Computed values

C₁₀H₁₆N₂O₂ (space group #2) (at 1 GPa) was studied in r²SCAN+D3(BJ), where its unit cell dimension a equals 5.316 angstrom, its lattice constant b equals 6.656 angstrom, its cell length c equals 6.917 angstrom, its density equals 1.453 g cm⁻³, its mean nearest-neighbour (NN) spacing equals 1.088 angstrom and its shortest C–neighbor distance in the first coordination shell equals 1.081 angstrom. Measurements on C10H16N2O2 (P-1) find a = 5.706, b = 6.76, c = 7.077 Å (single crystal, 150 K, single-crystal X-ray diffraction, on the paper's own axes). Within HSE06, BaWO4 (space group I41/amd) is found to have a unit cell dimension a of 8.043 angstrom, a cell length c of 7.190 angstrom, a density of 5.500 g cm⁻³ and a mean nearest-neighbour (NN) spacing of 1.935 angstrom. Experiment gives BaWO4 (tetragonal, I41/a) a density of 6.35 g/cm³. Within r2SCAN, Sn3Pb3STe5 (space group Cm) is found to have a unit cell dimension a of 23.73 angstrom, a lattice constant b of 4.509 angstrom, a cell length c of 7.802 angstrom, a density of 6.915 g cm⁻³, a mean nearest-neighbour (NN) spacing of 2.986 angstrom and a lattice parameter β (conventional cell) of 108.5 degrees. Within r2SCAN, LaSc₂Si₄ (space group #71) (-0.5% biaxial strain parallel to (001)) is found to have a unit cell dimension a of 3.814 angstrom, a lattice constant b of 4.203 angstrom, a cell length c of 17.03 angstrom, a density of 4.151 g cm⁻³, a mean nearest-neighbour (NN) spacing of 2.588 angstrom and a shortest Sc–neighbor distance in the first coordination shell of 2.731 angstrom. Within PBEsol, Mn5Ga2Si (space group I4/mmm) (remark: doubtful: the cells may be in different spin or electronic states, so their differences needn't come from the stated change) is found to have a unit cell dimension a of 3.716 angstrom, a cell length c of 13.85 angstrom, a density of 7.678 g cm⁻³ and a mean nearest-neighbour (NN) spacing of 2.508 angstrom. Ga4AlP2As3 (space group Imm2) was studied in r2SCAN, where its unit cell dimension a equals 3.951 angstrom, its lattice constant b equals 3.953 angstrom, its cell length c equals 27.87 angstrom, its density equals 4.521 g cm⁻³ and its mean nearest-neighbour (NN) spacing equals 2.412 angstrom. CoNiZnO4 (space group Imma) (at 2.5 GPa) was studied in PBEsol, where its unit cell dimension a equals 5.641 angstrom, its lattice constant b equals 5.670 angstrom, its cell length c equals 8.227 angstrom, its density equals 6.234 g cm⁻³, its mean nearest-neighbour (NN) spacing equals 1.893 angstrom and its shortest Ni–neighbor distance in the first coordination shell equals 1.908 angstrom. Within r2SCAN, Ga₄BNP₄ (space group #160) is found to have a unit cell dimension a of 3.603 angstrom, a cell length c of 44.46 angstrom, a density of 4.262 g cm⁻³ and a mean nearest-neighbour (NN) spacing of 2.125 angstrom. Ag₃AlF₈ (space group #21) (uniaxially strained by +1% along [100]) was studied in r2SCAN, where its unit cell dimension a equals 5.620 angstrom, its lattice constant b equals 10.55 angstrom, its cell length c equals 6.254 angstrom, its density equals 4.502 g cm⁻³, its mean nearest-neighbour (NN) spacing equals 1.948 angstrom and its shortest F–neighbor distance in the first coordination shell equals 1.790 angstrom. Within r2SCAN, Hf3IrAu2Al3 (space group P-62m) (at 12 GPa) is found to have a unit cell dimension a of 6.542 angstrom, a cell length c of 4.025 angstrom, a density of 13.38 g cm⁻³ and a mean nearest-neighbour (NN) spacing of 2.597 angstrom. 36H-SiC (space group P3m1) was studied in HSE06, where its unit cell dimension a equals 3.074 angstrom, its cell length c equals 90.47 angstrom, its density equals 3.238 g cm⁻³, its mean nearest-neighbour (NN) spacing equals 1.882 angstrom, its shortest Si–neighbor distance in the first coordination shell equals 1.881 angstrom and its maximum first-shell bond length around silicon equals 1.890 angstrom. Experiment gives it a = 3.078, c = 90.65 Å (diffraction). Experiment gives SiC (phase not stated) a density of 3.22 g/cm³ (whisker). Cu₂AlBSe₄ (space group #82) was studied in PBEsol, where its unit cell dimension a equals 5.382 angstrom, its cell length c equals 10.45 angstrom, its density equals 5.277 g cm⁻³ and its mean nearest-neighbour (NN) spacing equals 2.198 angstrom. HfCuPb (space group Pnma) (+1% biaxial strain in the (100) plane) was studied in r2SCAN, where its unit cell dimension a equals 6.809 angstrom, its lattice constant b equals 4.040 angstrom, its cell length c equals 8.537 angstrom, its density equals 12.70 g cm⁻³, its mean nearest-neighbour (NN) spacing equals 2.697 angstrom and its shortest Hf–neighbor distance in the first coordination shell equals 2.787 angstrom. Within r2SCAN, Ti₄MnPd₃ (space group #123) is found to have a unit cell dimension a of 2.915 angstrom, a cell length c of 13.98 angstrom, a density of 7.910 g cm⁻³ and a mean nearest-neighbour (NN) spacing of 2.668 angstrom. Within r2SCAN, CoNi₃GeSi₃ (space group #146) is found to have a unit cell dimension a of 6.338 angstrom, a cell length c of 7.783 angstrom, a density of 7.210 g cm⁻³, a mean nearest-neighbour (NN) spacing of 2.344 angstrom, a shortest Ni–neighbor distance in the first coordination shell of 2.341 angstrom and a maximum first-shell bond length around nickel of 2.810 angstrom. Within PBEsol, CaCoSb₂ (space group #129) is found to have a unit cell dimension a of 4.262 angstrom, a cell length c of 9.840 angstrom, a density of 6.364 g cm⁻³, a mean nearest-neighbour (NN) spacing of 2.805 angstrom, a shortest Sb–neighbor distance in the first coordination shell of 2.501 angstrom and a maximum first-shell bond length around antimony of 3.300 angstrom.